Simulation summary

Calculations on Ga3AlN4 [I-42m] (-4.5% uniaxial strain along [001], other dimensions held) with GGA-PBEsol (remark: without LO-TO splitting) yield a highest optical phonon frequency at Γ of 749 cm^-1. With PET-OMAD-S (machine-learned potential), we obtain for Cu3Au-type NbIr$_3$ (+2% axial strain in the [111] direction) a strain-induced change in total energy of 9.867 meV/atom and a longitudinal stress in uniaxial tension (+) or compression (−) of 10.70 GPa. With HISS+SOC, we obtain for orthorhombic Zr$_4$PdAg [Cmmm] a computed VBM–CBM gap of 0.00 eV. With HSE, we obtain for orthorhombic W$_3$S$_8$O [Cmmm] (under an applied pressure of 8 GPa) (remark: without LO-TO splitting) a highest optical phonon frequency at Γ of 592 cm^-1. With r2SCAN+SOC, we obtain for hexagonal TaNi$_5$ [P$\bar{6}$2m] (-4.5% axial strain in the [0001] direction) (remark: doubtful: the average over energy may be far from the value at the Fermi level itself, and can even change the other way) a DOS within ~0.2 eV of E$_F$ of 0.724 states/eV per atom. Calculations on tetragonal ordered ZnS$_{0.5}$Se$_{0.5}$ [I$\bar{4}$2d] (+0.5% (110) biaxial strain) with r2SCAN+D4 yield a cell volume per atom of 21.0 Å^3/atom. With r2SCAN+D3(BJ), we obtain for trigonal TiSnS$_2$Te$_2$ [P3m1] a DOS within ~0.2 eV of E$_F$ of 0.236 states/eV per atom. With BEEF-vdW, we obtain for tetragonal Ru$_2$NiAl$_2$ [I4mm] a cell volume per atom of 13.2 Å^3/atom. With r²SCAN, we obtain for La4P3Sb [Cmmm] (on the lattice of Y4P3Sb) a DOS within ~0.2 eV of E$_F$ of 0.112 states/eV per atom. With GGA-PBEsol, we obtain for cubic V$_3$W [Fm$\bar{3}$m] a bulk resistivity at room temperature of 12.2 uOhm cm. With r²SCAN, we obtain for hexagonal Sc$_4$GaC$_2$Sb [P$\bar{6}$m2] a DOS within ~0.2 eV of E$_F$ of 0.264 states/eV per atom. With r²SCAN, we obtain for MoSe2 [P42/mnm] (remark: without LO-TO splitting) a highest optical phonon frequency at Γ of 280 cm^-1. Experiment gives MoSe2 (bilayer, P63/mmc) a highest zone-centre phonon of 354 cm⁻¹ (few layers, 2 layers, 4 K, near-resonant Raman). Calculations on tetragonal SrLa$_2$S$_2$F$_4$ [I4/mmm] with GGA-PBEsol (remark: without LO-TO splitting) yield a highest optical phonon frequency at Γ of 377 cm^-1. Calculations on rhombohedral RbNbO$_3$ [R3m] with r²SCAN (remark: without LO-TO splitting) yield a highest optical phonon frequency at Γ of 609 cm^-1. Calculations on trigonal K$_2$CdSnBi$_2$ [P3m1] with GGA-PBEsol yield a formation energy of -0.21 eV per atom. Calculations on hexagonal BaPdO$_3$ [P6$_3$/mmc] with OFR2 yield an average electron effective mass of 0.99 m_0. Calculations on NaLiCuPS4 [I-4] (-0.8% biaxial strain in the (001) plane) with HISS yield a computed E$_g$ (direct) of 3.956 eV. With PET-OMat-S+D3(BJ) (machine-learned potential), we obtain for triclinic InAu$_2$AsSe$_4$ [P1] a cell volume per atom of 26.2 Å^3/atom. With GGA-PBEsol, we obtain for tetragonal BaLu$_2$As$_2$ [I4/mmm] (constrained to the BaSc$_2$As$_2$ lattice) a phonon-induced electrical resistivity parallel to the basal plane at room temperature of 69.48 uOhm cm, a phonon contribution to the c-axis resistivity at room temperature of 47.97 uOhm cm, an electron-phonon coupling constant λ of 0.547 and a 300 K electron mean free path of 3.631 nm. With MACE-MPA-0 (machine-learned potential), we obtain for tetragonal RhAl [P4/mmm] a formation energy of -1.11 eV per atom. In experiments on RhAl (Pm-3m), the formation enthalpy is -212.7 kJ/mol, or -1.102 eV/atom (powder, direct synthesis calorimetry). With PET-OMAD-S (machine-learned potential), we obtain for trigonal Cd$_3$Hg$_3$Se$_5$Te [P3m1] a cell volume per atom of 29.4 Å^3/atom. Calculations on MgBeZn2Se4 [P3m1] with MS1 yield an average electron effective mass of 0.17 m_0. With SevenNet-l3i5 (machine-learned potential), we obtain for trigonal InSnSb [P3m1] a Hill shear modulus of 10.58 GPa, a Hill-averaged Young's modulus of 28.33 GPa, a C$_{11}$ of 45.32 GPa, a C$_{12}$ of 20.39 GPa, a C$_{13}$ of 24.81 GPa and a C$_{33}$ of 34.97 GPa. Calculations on Sr2SnO2SeS [Cm] with GGA-PBEsol yield a K$_0$ of 59 GPa.